With DFT-PBEsol, we obtain for NbTaSi2 in Pmm2 (-2% uniaxial strain along [001]) a longest distance from Ta to its first shell of neighbours of 3.260 Å and a mean transverse strain of 0.532 %.
Calculations on orthorhombic CGeSi₄ in Imm2 (+1.5% strain applied along the [100] axis) with SevenNet-l3i5 (machine-learned potential) (remark: doubtful: it relaxed to a cell whose proportions differ from the given one's by over 8%) yield a volume of 17.3 Å³/atom.
Calculations on vacancy-ordered double perovskite rubidium hexachlorotellurate(IV) in Fm-3m (under biaxial strain of -1.2% in the (001) plane) with AM05 yield an energy relative to the unstrained cell of 0.479 meV/atom and a mean in-plane stress, positive in tension of -0.200 GPa.
With DFT-PBEsol, we obtain for an atomically thin sheet of GeSb₂Se₂Te₂ (+2.4% in-plane biaxial strain) (remark: doubtful) an ionization energy of 4.52 eV.
Calculations on diamond-cubic Ge in Fd-3m (at 3 GPa) with CHGNet 0.3.0 (machine-learned potential) yield a volume of 23.0 Å³/atom. Experimentally, Ge (Fd-3m) at ambient pressure has a volume of 22.63 Å³/atom (298 K, diffraction).
Calculations on orthorhombic ordered W₀.₅Mo₀.₅N in Pmm2 (-1.5% strain applied along the [100] axis) with DFT-r2SCAN yield a density of states within about 0.2 eV of the Fermi level of 0.501 states/eV per atom, a mean Fermi velocity of 5.629 10⁵ m/s, an energy relative to the unstrained cell of 4.172 meV/atom and a uniaxial stress, positive in tension of -8.763 GPa.
Calculations on Mg3MnFeO5 in Cm with DFT-r2SCAN yield a net moment of 0.00 μB/atom.
With DFT-PBEsol, we obtain for tetragonal hafnium(IV) selenide in I-42d (remark: doubtful: it relaxed to a cell whose proportions differ from the given one's by over 8%) a shear modulus (Hill average) of 7.91 GPa, a Young's modulus (Hill average) of 20.16 GPa, an elastic constant C11 of 21.16 GPa, an elastic constant C12 of 6.29 GPa and an elastic constant C13 of 15.15 GPa.
Calculations on zinc-blende gallium(III) nitride with PBE+D3 yield an energy of formation of -0.57 eV/atom. When GaN (P63mc) is measured, the formation enthalpy is -37.7 kcal/mol (N2 equilibrium pressure).
With DFT-r2SCAN, we obtain for tetragonal ordered Zn₀.₅Cd₀.₅O in P4/mmm an energy of formation of -1.28 eV/atom.
Calculations on Pt2S2SeTe in P3m1 with DFT (LDA) yield a volume of 19.5 Å³/atom.
Calculations on cubic Fe₈NiCo₃ in Pm-3m with revPBE yield a density of states within about 0.4 eV of the Fermi level of 0.814 states/eV per atom, a spin polarisation near the Fermi level of -60.52 % and a largest spin moment on one atom of 2.730 μB.
Calculations on monoclinic NbScLi₄N₄ in P2/m with PET-OMat-S (machine-learned potential) yield a volume of 9.7 Å³/atom.
With DFT-PBEsol, we obtain for tetragonal HgNa₂I₄ in I-4 (under biaxial strain of -1% in the (001) plane) a volume of 41.6 Å³/atom.
Calculations on rhombohedral B₆N₅Sb in R32 with rVV10 (remark: without LO-TO splitting) yield a top optical phonon of 1399 cm-1.
Calculations on orthorhombic Ge₂SiC in Pmm2 (+2% strain applied along the [010] axis) with DFT-r2SCAN (remark: without LO-TO splitting) yield a top optical phonon of 762 cm-1.
With PET-MAD-S 1.6 (machine-learned potential), we obtain for cubic cobalt(II,III) sulfide in Fd-3m (+2% biaxial (001) strain at constant perpendicular cell length) an energy relative to the unstrained cell of 10.34 meV/atom and a mean in-plane stress, positive in tension of 5.574 GPa.
Calculations on rhombohedral Al₂Cu₂Co in R3m with DFT-PBEsol yield a density of 6.392 g/cm³, a mean distance to the nearest neighbour of 2.504 Å, a lattice constant a of 2.671 Å, a lattice constant c of 30.26 Å and a mean distance from the Co site to its 12 nearest neighbours of 2.570 Å.
With r2SCAN+D3(BJ), we obtain for tetragonal SnZnO₂ in P4mm a mean electron mass of 0.51 m_e.
With HSE03, we obtain for CuAu-I ordered In₀.₅Ga₀.₅As in P-4m2 (+3% axial strain along [110] at fixed cross-section) (remark: doubtful: it includes the strain energy of another functional's geometry) an energy relative to the unstrained cell of 1.615 meV/atom.
Calculations on InVC2 in P63mc with PET-OMAD-S (machine-learned potential) yield an energy of formation of 0.66 eV/atom.
With DFT-PBEsol, we obtain for orthorhombic Pd₃CoSi₈ in Pmmm a volume of 14.9 Å³/atom.
With DFT (LDA), we obtain for trigonal ordered In₀.₅Ga₀.₅P₀.₅As₀.₅ in P3m1 (under biaxial strain of +1.2% in the (0001) plane) a volume of 23.9 Å³/atom.
Calculations on tetragonal ordered Ba₀.₅Sr₀.₅NbO₃ in P4/mmm with DFT-PBEsol (remark: doubtful: it includes the strain energy of another functional's geometry) yield an energy of formation of -2.88 eV/atom.
Calculations on monoclinic W₃NbS₃Se₅ in Cm (-1% strain applied along the [001] axis) with PBE+D3(BJ) yield a longest distance from S to its first shell of neighbours of 2.441 Å and a mean transverse strain of 0.193 %.
Calculations on monoclinic ordered Ga₀.₈Al₀.₂As₀.₂Sb₀.₈ in Cm with DFT (LDA) (remark: doubtful: the gap is so narrow that the bands may be inverted) yield a mean electron mass of 0.02 m_e.
With DFT-PBEsol, we obtain for MgLaLuO4 in I4mm a lattice constant a of 3.799 Å, a lattice constant c of 11.92 Å, a density of 7.762 g/cm³ and a mean distance to the nearest neighbour of 2.036 Å.
Calculations on L12 Al₃Lu (under biaxial strain of +1% in the (001) plane) with WC yield a density of states within about 0.2 eV of the Fermi level of 0.342 states/eV per atom.
With CHGNet 0.3.0 (machine-learned potential), we obtain for tetragonal Li₆NBr₃ in I4/m (-1.5% strain applied along the [100] axis) an energy relative to the unstrained cell of 0.109 meV/atom and a uniaxial stress, positive in tension of -0.185 GPa.
Calculations on trigonal Al₆N₂As₃Sb in P3m1 (at the lattice parameters of Ga₆N₂As₃Sb) with PBE0 yield a computed band gap of 0.00 eV.
Calculations on orthorhombic Hf₂NSe in Pmm2 (at the lattice parameters of Hf₂NS) with DFT (LDA) yield a computed band gap of 0.00 eV.
With DFT-PBE, we obtain for trigonal BAl₂NP₂ in P3m1 a computed band gap of 0.00 eV.